Simulation summary

C2N2S (Pbca), +3% biaxial strain in the (100) plane by rVV10 -> theoretical band gap 3.56 eV
CoPtMn2 (I-4m2, No. 119) by DFT-PBEsol (remark: doubtful: it relaxed to a cell whose proportions differ from the given one's by over 8%) -> theoretical band gap 0.00 eV
CuInSi2O6 (R3, No. 146) by GW (G₀W₀@r²SCAN) -> theoretical band gap 2.12 eV
Ba2HfO4 (I4/mmm) by WC -> theoretical band gap 3.35 eV
LaCu3O4 (Pm-3n), at 4 GPa by PBEsol+DMFT -> theoretical band gap 0.00 eV
RbCuMnTe2 (I-4m2), +1.2% uniaxial strain along [001] by DFT-r2SCAN -> theoretical band gap 0.82 eV
Sc2YAlN4 (Cm, No. 8) by DFT-HSE06 -> theoretical band gap 1.38 eV
R-phase BiFeO3, +1.8% shear deformation between [0001] and [11-20] by DFT-HSE06 -> theoretical band gap 3.50 eV
MnAs (Pnma), on the lattice of MnP by HSEsol -> theoretical band gap 0.00 eV [measured: unstrained MnAs (P63/mmc): band gap 0 eV (a metal, no gap)]
PtSi4 (Ccce, No. 68), at a pressure of 7.5 GPa by HSE12s -> theoretical band gap 0.00 eV
zinc-blende GaSb (F-43m, No. 216), -0.8% (001) biaxial strain by DFT-HSE06 -> theoretical band gap 0.66 eV [measured: unstrained GaSb (zinc blende, F-43m): band gap 0.72 eV (300 K, optical absorption)]
Au3BiO6 (Cmmm, No. 65) by DFT-PBEsol -> theoretical band gap 0.00 eV
stannite Cu2HgGeS4, +2% biaxial strain parallel to (100), zero out-of-plane strain by DFT-r2SCAN -> theoretical band gap 0.19 eV [measured: unstrained Cu2HgGeS4 (high-temperature orthorhombic, Pmn21): band gap 1.6 eV]
BiTaO4 (P2/c) by DFT-PBEsol -> theoretical band gap 2.73 eV [measured: BiTaO4 (P-1): band gap 2.77 eV (powder, UV-visible diffuse reflectance)]
Cs2GeCl3Br (I4mm, No. 107), in the Cs2SnCl3Br lattice by EV93 -> theoretical band gap 2.14 eV
XeC2O4F2 (C2/m, No. 12), -4.5% (100) biaxial strain by HSE12 -> theoretical band gap 5.26 eV
K2BaIrO4 (I-4m2), +1% biaxial strain in the (001) plane by M06-SX -> theoretical band gap 2.98 eV
Hf2NbIn (Cmcm, No. 63) by optPBE-vdW -> theoretical band gap 0.00 eV
Eu2O2Se (P-3m1, No. 164) by DFT-PBEsol -> theoretical band gap 0.00 eV
BaSiV2O8 (P-3m1, No. 164) by LDA+U -> theoretical band gap 3.14 eV
Sb2SeO6 (Ccce, No. 68) by TASK -> theoretical band gap 2.62 eV
C16Cl8N2 (P-1) by DD-RSH-CAM -> theoretical band gap 2.82 eV
CdCN2 (R-3m, No. 166), +3.6% shear deformation between [11-20] and [0001] by DFT-r2SCAN -> theoretical band gap 2.73 eV
Mo2As3 (C2/m, No. 12), +1.6% biaxial strain parallel to (001), zero out-of-plane strain by DFT-PBEsol -> theoretical band gap 0.00 eV